When CuCd(OH)4 (Pm) is calculated with r2SCAN+D4, the formation energy is -1.0 eV/atom.
We ran DFT (r2SCAN) on FeCo (P4/nmm) and found that its formation energy is -0.2 eV/atom.
We ran r2SCAN+D4 on Rh2TeBr5 (P-1) and found that its formation energy is -0.5 eV/atom.
Experimentally, AgF (Fm-3m) has a formation enthalpy of -205 kJ/mol, or -1.06 eV per atom (at 298 K, from a thermochemical table). When AgF (P63/mmc) is calculated with r2SCAN+rVV10, the formation energy is -1.2 eV/atom.